Computed values

With r2SCAN, we obtain for beta-CoAl an electronic DOS in a window of about ±0.2 eV centered on the Fermi energy of 0.346 states/eV per atom, an orientationally averaged unscreened plasma frequency of 3.821 eV and an orientation-averaged ρλ product of 19.52 10⁻¹⁶ Ω m².

Calculations on orthorhombic Cd2HfO4 (#55) with SevenNet-l3i5 (machine-learned potential) yield a lowest ω_opt(Γ) (< 0 if imaginary) of 55.68 1/cm.

Calculations on γ-P3N5 (Imm2) (+1.2% biaxial strain in the (001) plane) with PBEsol+D3(BJ) yield a strain energy per atom of 4.573 meV/atom and a mean in-plane stress (negative in compression) of 6.541 GPa.

Calculations on orthorhombic HfZr2TiO8 (#25) with PBE yield a V/N of 11.2 Å³/atom.

Calculations on NaCl-type CdS with PBEsol (remark: doubtful: it includes the strain energy of another functional's geometry) yield an energy relative to wurtzite of 81.44 meV/atom.

With PBEsol, we obtain for trigonal Mg4GeSiO8 (#156) a crystallographic density Dx of 3.602 g/cm³, a mean nearest-neighbor separation of 1.808 Å, a lattice parameter a of 5.969 Å, a unit cell dimension c of 4.871 Å and an avg. NN distance at the Mg site (6 neighbors) of 2.115 Å.

Calculations on hexagonal RePt9 (#187) with LDA yield a crystallographic density Dx of 21.89 g/cm³, a mean nearest-neighbor separation of 2.708 Å, a lattice parameter a of 2.731 Å, a unit cell dimension c of 22.81 Å and an avg. NN distance at the Pt site (12 neighbors) of 2.759 Å.

Calculations on tetragonal Ga2PSb (#115) (on the lattice of In2PSb) with PET-OMat-S (machine-learned potential) yield an incompressibility of 17 GPa.

With PBE0@PBE, we obtain for cubic GaAs (+4.5% shear strain between [110] and [001]) a calculated direct gap Eg,dir of 1.488 eV. In experiments on unstrained GaAs (F-43m), the band gap is 1.4 eV (300 K).

With r2SCAN, we obtain for trigonal Hf3Ta2 (#156) (remark: doubtful: it includes the strain energy of another functional's geometry) a heat of formation of 0.22 eV atom⁻¹.

With B3PW91, we obtain for Al3NP2 (P3m1) (on the lattice of Ga3NP2) a calculated energy band gap of 1.29 eV.

With GW (G₀W₀@PBE), we obtain for cubic BaSnO3 (#221) a calculated direct gap Eg,dir of 2.501 eV. Measurements on BaSnO3 (Pm-3m) find a smallest direct gap of 3.5 eV (cubic perovskite, approximate).

With r2SCAN+rVV10, we obtain for trigonal Ge2Ga2S5 (#164) an electronic DOS in a window of about ±0.2 eV centered on the Fermi energy of 0.083 states/eV per atom.

Calculations on 1T-SnSe2 (P-3m1) with PBE+rVV10L yield a V/N of 26.8 Å³/atom. In the lab, it shows a volume of 25.74 Å³/atom (diffraction).

Calculations on tetragonal Rb2AuSbI6 (#123) with WC yield a V/N of 40.6 Å³/atom.

Calculations on tetragonal MnNiCo6 (#123) with MEAM (force field) yield a GH of 83.22 GPa, a Hill Young's modulus EH of 219.0 GPa, a C11 of 280.9 GPa, a C12 of 158.7 GPa, a C13 of 155.9 GPa and a C33 of 277.7 GPa.

Calculations on hexagonal VReS4 (#187) (at 2 GPa) with LDA yield an electronic DOS in a window of about ±0.2 eV centered on the Fermi energy of 0.863 states/eV per atom.

Calculations on monoclinic CdZn2O3 (#8) (+1.5% shear strain between [100] and [010]) with LDA yield a strain energy per atom of 0.226 meV/atom and a shear stress τ of 0.378 GPa.

With PBE, we obtain for rhombohedral B2AsSb (#160) a heat of formation of 0.25 eV atom⁻¹.

Calculations on rhombohedral RuCo2NiSi8 (#160) with PET-OMat-S (machine-learned potential) yield a heat of formation of -0.39 eV atom⁻¹.

Calculations on trigonal CoNiCuAl3 (#156) with MACE-MPA-0 (machine-learned potential) yield an incompressibility of 164 GPa.

Calculations on monoclinic Hf3ZrN4 (#15) with PBEsol yield a crystallographic density Dx of 12.39 g/cm³, a mean nearest-neighbor separation of 2.237 Å, a lattice parameter a of 11.05 Å, a b lattice parameter of 6.380 Å, a unit cell dimension c of 5.510 Å and a β (conventional cell) of 109.5 °.

Calculations on tetragonal K2NiO2 (#139) (-2.4% biaxial strain in the (001) plane) with PBEsol yield a magnetization M of 0.40 μB/atom.

Calculations on hexagonal Ca2SbH (#187) (at 6 GPa) with LDA yield an electron effective mass of 1.03 mₑ.

Calculations on rhombohedral PbSnP2 (#160) (+4.5% biaxial strain in the (0001) plane) with PBE+D3(BJ) yield a V/N of 32.5 Å³/atom.

With PBEsol, we obtain for tetragonal Nd2Ti2O5Se (#123) an electronic DOS in a window of about ±0.2 eV centered on the Fermi energy of 3.260 states/eV per atom, a spin polarization ratio near the Fermi energy of 92.20 % and a highest spin magnetic moment among all atomic sites of 3.237 μ_B.

With SevenNet-l3i5 (machine-learned potential), we obtain for rhombohedral PbSi5N8 (#166) (+0.75% biaxial strain in the (0001) plane) a strain energy per atom of 1.871 meV/atom and a mean in-plane stress (negative in compression) of 4.046 GPa.

With r2SCAN, we obtain for MgZnCd2O4 (Cmc21) (-3.6% biaxial strain in the (010) plane, other dimensions held) a calculated energy band gap of 1.07 eV.

With PBE, we obtain for monoclinic HfVS4 (#14) a magnetization M of 0.17 μB/atom.

Calculations on tetragonal AlIn2P2As (#119) with r2SCAN+D3(BJ) (remark: doubtful: it includes the strain energy of another functional's geometry) yield a heat of formation of -0.47 eV atom⁻¹.

With EAM (force field), we obtain for cubic TiNi5 (#216) a lowest ω_opt(Γ) (< 0 if imaginary) of 29.05 1/cm.

Calculations on rock-salt ScSb (#225) with WC yield a calculated energy band gap of 0.00 eV.